Calculated properties

KO3Cl [Pnma, no. 62] by DFT (PBE) -> unit-cell edge length a 13.84 Å, length of lattice vector b 5.729 Å, c-axis length 4.741 Å, ρ 2.166 g/cm³, ⟨dNN⟩ 1.787 Å, closest atom–atom distance 1.514 Å; vs lab value: a = 13.368, b = 5.582, c = 4.65 Å (296 K, diffraction, on the paper's own axes); KO3Cl (monoclinic, P21/m): density 2.338 g/cm³ (293 K)
ScPb2TaO6 [Amm2, no. 38], bismuth dopant on a lead site, 1 in 6 by DFT (PBEsol) -> substitutional energy 1.48 eV
LiSrAlIn2P4 [P-42m, no. 111] by PET-OMat-S (machine-learned potential) -> compression modulus 50 GPa
ordered In0.75Al0.125Ga0.125N [Cm, no. 8] by SevenNet-0 (machine-learned potential) -> ΔEf -0.16 eV/atom
ordered Sn0.25Si0.25Ge0.5 [R3m, no. 160] by optB88-vdW (remark: doubtful: it includes the strain energy of another functional's geometry) -> ΔEf 0.12 eV/atom
LiPtAl2 [Fm-3m, no. 225] by r2SCAN meta-GGA -> unit-cell edge length a 6.042 Å; vs lab value: a = 5.991 Å (diffraction)
K4AgAuAs2 [C2/m, no. 12] by DFT (PBEsol) -> ρ 4.403 g/cm³, ⟨dNN⟩ 2.935 Å, unit-cell edge length a 7.710 Å, length of lattice vector b 9.929 Å, c-axis length 6.021 Å, angle between the a and c axes of the conventional cell 90.47 deg
TiRuO4 [I4_1md, no. 109], (110) surface, 4.6 Å film by r2SCAN meta-GGA -> ionization energy 6.42 eV
PdNi5 [C2/m], (100) surface, 6.2 Å film by DFT (PBE) -> vacuum work function 4.98 eV
Hg3Sn [C2/m, no. 12] by PW91 -> density of electronic states g(E) within roughly 0.4 eV on either side of the Fermi level 0.400 states/eV per atom
PtPdSi2 [Pmn21], (100) surface, 3.5 Å film by DFT (PBE) (remark: doubtful) -> density of electronic states g(E) within roughly 0.4 eV on either side of the Fermi level 0.552 states/eV per atom
ordered Hf2.5Zr0.5Al0.5Ga0.5N [Cm, no. 8] by r2SCAN meta-GGA -> density of electronic states g(E) within roughly 0.4 eV on either side of the Fermi level 0.452 states/eV per atom
TiRuGe [P4/nmm], (001) surface, 18.2 Å film by MACE-MPA-0 (machine-learned potential) -> surface energy σ 1.18 J/m^2
CaAlBSnO6 [R3] by DFT (PBEsol) -> calculated VBM–CBM gap 3.01 eV
NaReO4 [I4_1/a, no. 88], nitrogen dopant on an oxygen site, 12.5% N by r2SCAN meta-GGA -> total magnetic moment per cell 1 μ_B, largest on-site spin moment 0.522 μ_B
WGeSi [I4mm] by r2SCAN meta-GGA -> ΔEf -0.06 eV/atom
ordered Mg0.5Cd0.5S [P3m1, no. 156], (11-20) surface, 8.1 Å film by DFT (PBEsol) -> electron affinity χ 3.75 eV
HfSnS2Se2 [P2/m, no. 10], neutral selenium monovacancy, under +0.5% of biaxial strain in the (100) plane, 24-atom cell, from the pure elements by r2SCAN+rVV10 (remark: doubtful: it includes the strain energy of another functional's geometry) -> E_f 1.50 eV
B2 YIr, (110) surface, 4.8 Å film by DFT (PBEsol) (remark: doubtful) -> density of electronic states g(E) within roughly 0.2 eV on either side of the Fermi level 0.405 states/eV per atom
zinc-blende BP [F-43m], (110) surface, 16.1 Å film by HSE06@PBE -> electron affinity χ 4.72 eV
Rb2SbCl6 [Fm-3m, no. 225], (111) surface, 5.8 Å film by r2SCAN+rVV10 -> surface energy σ 0.15 J/m^2
Hf2Se3Te [P3m1], neutral Se vacancy (site 3 of 3), 24-atom cell by PBE+D3(BJ) -> density of electronic states g(E) within roughly 0.4 eV on either side of the Fermi level 0.374 states/eV per atom
Nb6C2N [P312, no. 149] by optB88-vdW -> V/N 14.0 Å^3/atom
ZrW2TiSi4 [Pmm2] by DFT-LDA -> density of electronic states g(E) within roughly 0.4 eV on either side of the Fermi level 0.523 states/eV per atom